DFT results

According to PBEsol, α-SnS in Pnma (+2% biaxial strain in the (100) plane) (remark: doubtful: it relaxed to a cell whose proportions differ from the given one's by over 8%) has a volume of 24.0 Å³ per atom. Experimentally, unstrained SnS (Pnma) has a volume of 24.19 Å³/atom (diffraction).